DFT results

scheelite cerium niobate
functional: DFT-r2SCAN
calculated minimum direct band gap: 0.86 eV
measured: CeNbO4 (monoclinic fergusonite, C2/c): band gap 3.25 eV (powder, 300 K, diffuse reflectance)

Ba$_2$P$_7$Cl (space group P2$_1$/m)
functional: DFT-HSE06
calculated minimum direct band gap: 2.62 eV

Li$_5$AlH$_8$ (space group Cmmm)
functional: DFT-HSE06
calculated minimum direct band gap: 4.94 eV

sulvanite-type copper vanadium telluride (space group P-43m)
functional: r2SCAN+rVV10
calculated minimum direct band gap: 1.00 eV

NaZn$_2$GaSe$_4$ (space group I-42m)
functional: DFT-HSE06
calculated minimum direct band gap: 2.43 eV
calculated band gap with SOC: 2.33 eV

CeNi(BO$_3$)$_2$ (space group R-3)
functional: r2SCAN+U
calculated minimum direct band gap: 1.53 eV

YMn₂O₅ (space group Pbam)
functional: DFT-HSE06
calculated minimum direct band gap: 3.22 eV
density ρ: 5.34 g/cc
decomposition energy (negative if stable): -54 meV/atom
measured: optical gap 1.21 eV

SrGe(BO$_3$)$_2$ (space group R-3)
functional: DFT-HSE06
calculated minimum direct band gap: 6.84 eV
calculated band gap with SOC: 6.50 eV

Tl2SnCl6 (space group Fm-3m)
functional: DFT-HSE06
calculated minimum direct band gap: 3.69 eV

AlSiS (space group R-3m)
functional: DFT-HSE06
calculated minimum direct band gap: 2.16 eV

Na$_2$SnBr$_4$ (space group Cmmm)
functional: DFT-HSE06
calculated minimum direct band gap: 3.54 eV

CrVO4-type vanadium(III) phosphate (space group Cmcm)
functional: DFT-HSE06
calculated minimum direct band gap: 3.20 eV

NaAlSe$_2$ (space group I4/mcm)
functional: DFT-HSE06
calculated minimum direct band gap: 3.50 eV

double perovskite Ba$_2$ScNbO$_6$
functional: DFT-r2SCAN
calculated minimum direct band gap: 3.22 eV

MgVP$_4$O$_{12}$ (space group C2/c)
functional: DFT-HSE06
calculated minimum direct band gap: 3.92 eV
density ρ: 2.95 g/cc
decomposition energy (negative if stable): 9 meV/atom

BaLa$_2$Y$_2$O$_7$ (space group Cmc2$_1$)
functional: DFT-HSE06
calculated minimum direct band gap: 5.83 eV
density ρ: 5.92 g/cc
decomposition energy (negative if stable): 18 meV/atom

pyrite-type magnesium fluoride
functional: DFT-HSE06
calculated minimum direct band gap: 9.39 eV
measured: MgF2 (P42/mnm): band gap 12.2 eV

Cs2SiI6 (space group Fm-3m)
functional: DFT-HSE06
calculated minimum direct band gap: 0.81 eV

CaGeF$_6$ (space group R-3)
functional: DFT-HSE06
calculated minimum direct band gap: 9.03 eV
calculated band gap with SOC: 8.98 eV

Ca2NCl (space group R-3m)
functional: DFT-HSE06
calculated minimum direct band gap: 3.47 eV

BaCaCoN2 (space group P4/nmm)
functional: DFT-r2SCAN
calculated minimum direct band gap: 0.78 eV

tetragonal beta-bismuth(III) oxide
functional: DFT-HSE06
calculated minimum direct band gap: 2.56 eV
measured: band gap 2.58 eV (β, tetragonal)

LaBi2O4Cl (space group P4/mmm)
functional: DFT-HSE06
calculated minimum direct band gap: 2.76 eV
calculated band gap with SOC: 2.01 eV
measured: LaBi2O4Cl (P21/c): band gap 2.79 eV (powder, optical absorption edge)

CdGa$_4$As$_4$S (space group R3m)
functional: HSE06+D3
calculated minimum direct band gap: 1.47 eV
density ρ: 5.34 g/cc
decomposition energy (negative if stable): 10 meV/atom